Calculated properties

| formula | space group | case | observed | theory | remark | result |
|---|---|---|---|---|---|---|
| CdIn2GeO6 | R3 | - | - | PBEsol | doubtful | one-third of the trace of the high-frequency dielectric tensor 5.059; long-wavelength index of refraction (isotropic average) 2.249 |
| monoclinic Y2Si3N6 | C2/m, no. 12 | - | - | PBEsol | - | one-third of the trace of the high-frequency dielectric tensor 5.772; long-wavelength index of refraction (isotropic average) 2.402 |
| monoclinic InK4I3Br2 | C2/m, no. 12 | - | - | GAM | - | one-third of the trace of the high-frequency dielectric tensor 3.341; long-wavelength index of refraction (isotropic average) 1.828 |
| γ-Ge3N4 | Fd-3m, no. 227 | - | refractive index = 2.4 (Brillouin scattering combined with laser ultrasonics) | LDA | - | one-third of the trace of the high-frequency dielectric tensor 6.880; long-wavelength index of refraction (isotropic average) 2.623; Δn (ne − no) 0.000 |
| NaMg3ZnPAs2 | Pmm2 | - | - | PBEsol | doubtful | one-third of the trace of the high-frequency dielectric tensor 9.833; long-wavelength index of refraction (isotropic average) 3.136 |
| tetragonal Pb2HfBaO6 | P4mm, no. 99 | - | - | PBEsol | doubtful | one-third of the trace of the high-frequency dielectric tensor 6.301; long-wavelength index of refraction (isotropic average) 2.510 |
| monoclinic ordered Cs0.2Rb0.8F | C2/m, no. 12 | - | - | PBEsol | - | one-third of the trace of the high-frequency dielectric tensor 2.210; long-wavelength index of refraction (isotropic average) 1.487 |
| monoclinic Sr4O2I3Br | Cm, no. 8 | - | - | PBEsol | - | one-third of the trace of the high-frequency dielectric tensor 3.966; long-wavelength index of refraction (isotropic average) 1.992 |
| Al2Ga4PAs5 | Pmm2 | - | - | PBEsol | doubtful | one-third of the trace of the high-frequency dielectric tensor 11.69; long-wavelength index of refraction (isotropic average) 3.419 |
| KMgCuS2 | P2/c | - | - | r²SCAN+D3(BJ)-ATM | - | one-third of the trace of the high-frequency dielectric tensor 4.009; long-wavelength index of refraction (isotropic average) 2.002 |
| trigonal Al2ScF9 | P-3m1, no. 164 | - | - | EV93 | - | one-third of the trace of the high-frequency dielectric tensor 1.988; long-wavelength index of refraction (isotropic average) 1.410; Δn (ne − no) 0.006 |
| RbClF2 | R-3m | - | - | LDA | - | one-third of the trace of the high-frequency dielectric tensor 2.079; long-wavelength index of refraction (isotropic average) 1.442; Δn (ne − no) 0.232 |
| cubic ZrCd6O8 | Fm-3m, no. 225 | - | - | r²SCAN | doubtful | one-third of the trace of the high-frequency dielectric tensor 4.964; long-wavelength index of refraction (isotropic average) 2.228 |
| CsAgC2 | P42/mmc | - | - | r²SCAN+D3(BJ) | - | one-third of the trace of the high-frequency dielectric tensor 3.193; long-wavelength index of refraction (isotropic average) 1.787; Δn (ne − no) -0.191 |
| tetragonal GaAg2BS4 | I-4, no. 82 | - | - | PBEsol | - | one-third of the trace of the high-frequency dielectric tensor 7.854; long-wavelength index of refraction (isotropic average) 2.803; Δn (ne − no) -0.076 |
| K2ThCu2S4 | C2/m | +1% biaxial strain in the (100) plane | - | PBEsol | doubtful | one-third of the trace of the high-frequency dielectric tensor 6.005; long-wavelength index of refraction (isotropic average) 2.451 |
| In2C3N6 | R-3c | - | - | r²SCAN | - | one-third of the trace of the high-frequency dielectric tensor 3.815; long-wavelength index of refraction (isotropic average) 1.953; Δn (ne − no) 0.582 |
| orthorhombic ordered Ba0.25Sr0.75S | Cmmm, no. 65 | - | - | r²SCAN | - | one-third of the trace of the high-frequency dielectric tensor 4.316; long-wavelength index of refraction (isotropic average) 2.077 |
| InAl4GaN6 | Cm | - | - | PBEsol | - | one-third of the trace of the high-frequency dielectric tensor 5.242; long-wavelength index of refraction (isotropic average) 2.290 |
| tetragonal HfRb2IBr5 | I4mm, no. 107 | - | - | r²SCAN | - | one-third of the trace of the high-frequency dielectric tensor 3.249; long-wavelength index of refraction (isotropic average) 1.802; Δn (ne − no) 0.034 |
| B3 BeSe | - | - | electronic permittivity = 6.1 | HLE16 | - | one-third of the trace of the high-frequency dielectric tensor 5.073; long-wavelength index of refraction (isotropic average) 2.252; Δn (ne − no) 0.000 |
| tetragonal Li3PO4 | I-42m, no. 121 | - | Li3PO4 (Pmn21): refractive index = 1.55 (at 589 nm, least principal value, optical mineralogy) | r²SCAN+D3(BJ) | - | one-third of the trace of the high-frequency dielectric tensor 2.457; long-wavelength index of refraction (isotropic average) 1.567; Δn (ne − no) 0.006 |
| rhombohedral In2MgSiO6 | R-3, no. 148 | - | - | LDA | - | one-third of the trace of the high-frequency dielectric tensor 4.339; long-wavelength index of refraction (isotropic average) 2.083; Δn (ne − no) -0.060 |
| rhombohedral Ca2PAt | R-3m, no. 166 | - | - | PBEsol | - | one-third of the trace of the high-frequency dielectric tensor 6.710; long-wavelength index of refraction (isotropic average) 2.590; Δn (ne − no) -0.051 |